{"compound": "cubic caesium silver antimony chloride", "method": "HSE06@PBE", "computed minimum direct band gap [eV]": 3.334}
{"compound": "Cr3Si-type V3Ge", "method": "PET-OMAD-S (machine-learned potential)", "ΔEf [eV atom⁻¹]": -0.38, "expt.": "formation enthalpy -0.3659 eV/atom (cubic, 298 K)"}
{"compound": "B2 RuAl", "space_group": "Pm-3m", "system": "-2.25% biaxial strain in the (111) plane", "method": "PBEsol", "volume per atom [Å^3/atom]": 12.8, "expt.": "unstrained RuAl (Pm-3m): volume 13.39 Å³/atom (diffraction)"}
{"compound": "altaite (lead monotelluride)", "method": "HSE06@PBE", "computed minimum direct band gap [eV]": 0.995, "expt.": "smallest direct gap 0.32 eV (rocksalt, 300 K, direct)"}
{"compound": "rutile germanium(IV) oxide", "space_group": "P42/mnm", "system": "under 4 GPa pressure", "method": "PBEsol", "effective mass of electrons [mₑ]": 0.24}
{"compound": "Mg2SiO4 (dimagnesium silicate)", "space_group": "Fd-3m", "system": "under 7.5 GPa pressure", "method": "PBEsol", "lattice parameter a [Å]": 7.977, "crystal density [g cm⁻³]": 3.682, "average nearest-neighbor distance ⟨dNN⟩ [Å]": 1.767, "d_min(O–first shell) [Å]": 1.660, "maximum distance from O to its first-shell neighbors [Å]": 1.660, "volumetric change [%]": -3.678, "expt.": "Mg2SiO4 (spinel, Fd-3m) at ambient pressure: a = 8.082 Å; Mg2SiO4 (γ spinel, Fd-3m) at ambient pressure: density 3.55 g/cm³ (298 K, magnesium end-member)"}
{"compound": "β-molybdenum monoboride", "method": "PBEsol", "dimensionless electron–phonon coupling λel-ph": 0.562, "conduction-electron mean free path at 300 K [nm]": 6.393}
{"compound": "γ''-NbNi3", "space_group": "I4/mmm", "method": "PET-OMAD-S (machine-learned potential)", "remark": "without LO-TO splitting", "maximum zone-center phonon frequency (no LO-TO splitting) [1/cm]": 240}